Calculations on trigonal barium iron ruthenium oxide BaFeRuO6 (No. 149) with DFT (r2SCAN) yield a magnetic moment of 0.67 μ_B/atom. With optB88-vdW, we obtain for rhombohedral magnesium cadmium palladium silicide Mg3CdPd6Si2 (No. 160) a density of states within about 0.4 eV of the Fermi energy of 0.273 states/eV per atom. With HSEsol, we obtain for rhombohedral Mn2Cd2SSe3 (No. 160) (remark: not the ground state) a magnetic moment of 1.25 μ_B/atom. With SCAN+rVV10, we obtain for SnTe2 (I4/mmm) a density of states within about 0.2 eV of the Fermi energy of 0.568 states/eV per atom. Calculations on tetragonal Sr2Mn2OTe2F2 (No. 139) with DFT-LDA (remark: doubtful: it includes the strain energy of another functional's geometry) yield an E_f of -2.00 eV per atom. With SevenNet-0 (machine-learned potential), we obtain for trigonal indium tin antimonide InSnSb (No. 156) a bulk modulus K of 24 GPa. With DFT (PBEsol), we obtain for tetragonal MgPt2Al intermetallic (No. 139) a density of states within about 0.2 eV of the Fermi energy of 0.236 states/eV per atom, an average vF of 10.02 10⁵ m/s, a polycrystalline shear modulus in the Voigt-Reuss-Hill approximation of 68.45 GPa, a Young's modulus (Voigt–Reuss–Hill average) of 181.4 GPa, an elastic stiffness constant C11 of 235.7 GPa and an elastic stiffness constant C12 of 141.2 GPa. With optB88-vdW, we obtain for monoclinic ordered TaSi0.5Ge0.5 (No. 10) a computed band gap Eg of 0.00 eV. With hybrid DFT (HSE06), we obtain for monoclinic Si2S3O (No. 5) (+2% (010) biaxial strain) a cell length a of 9.841 Å, a lattice parameter b of 5.657 Å, a unit-cell edge length c of 5.369 Å, a density of 2.165 g cm⁻³, a ⟨dNN⟩ of 1.883 Å and a min. S–1NN distance of 2.120 Å. Calculations on trigonal BiTeF (No. 156) ([11-20] axis strained uniaxially by -0.8%) with r2SCAN0 yield a computed minimum direct band gap of 2.624 eV. With DFT-LDA, we obtain for orthorhombic Ti (titanium) (No. 70) a computed band gap Eg of 0.00 eV. When Ti (P63/mmc) is measured, the band gap is 0 eV (a metal, no gap). Calculations on rhombohedral Ga2Al3PBi4 (No. 160) with DFT (r2SCAN) (remark: without LO-TO splitting) yield a highest optical phonon frequency at Γ of 407 cm⁻¹. Calculations on Ga3AlN2SbP (Cm) with HISS (remark: doubtful: the cell isn't fully relaxed) yield a computed band gap Eg of 0.00 eV. With SG4, we obtain for CsRbLi2Te2 (P4mm) a Debye temperature from elastic constants of 161.9 K. With hybrid DFT (HSE06), we obtain for rhombohedral ordered ZnS0.2Se0.8 (No. 160) (+2.4% (11-20) biaxial strain) a computed minimum direct band gap of 2.219 eV. Measurements on ZnS0.2Se0.8 (P63mc) find a band gap of 2.84 eV (nanostructure, UV-vis absorption edge). With HLE16, we obtain for Ca2CuInS4 (I-42m) a computed minimum direct band gap of 2.264 eV. Calculations on Cu2HfAs2 (P-3m1) with DFT (PBEsol) yield an elastic stiffness constant C33 of 187.3 GPa, an elastic stiffness constant C44 of 33.44 GPa, a Poisson's ratio νH in the Hill approximation of 0.346, a speed of sound (longitudinal, polycrystalline) of 4.505 km s⁻¹, a transverse wave speed cT in a polycrystalline solid of 2.186 km s⁻¹ and a Debye temperature from elastic constants of 286.9 K. With DFT (r2SCAN), we obtain for orthorhombic ZrTiNbGa intermetallic (No. 35) (remark: doubtful: two programs disagree under PBEsol) a unit-cell edge length c of 6.351 Å. With DFT (PBEsol), we obtain for monoclinic barium zinc cadmium oxide Ba2ZnCd3O6 (No. 5) (remark: doubtful) a hole conductivity effective mass (directional harmonic mean) of 0.975 m_0. With r2SCAN+D3(BJ), we obtain for monoclinic Be2Si2Bi3Sb (No. 5) (remark: doubtful: it includes the strain energy of another functional's geometry) an E_f of 0.23 eV per atom. With DFT (r2SCAN), we obtain for tetragonal YBaCuFeO5 (No. 99) ([001] axis strained uniaxially by +1%) (remark: not the ground state) a magnetic moment of 0.54 μ_B/atom. With DFT (r2SCAN), we obtain for tetragonal Pd2Au2Zn intermetallic (No. 139) a density of states within about 0.2 eV of the Fermi energy of 0.249 states/eV per atom. Calculations on Hg4S2SeTe (C2/m) with hybrid DFT (HSE06) yield a computed band gap Eg of 0.00 eV. Calculations on RuIrNi2Si8 (P4/mmm) with DFT (PBEsol) yield a bulk modulus K of 174 GPa.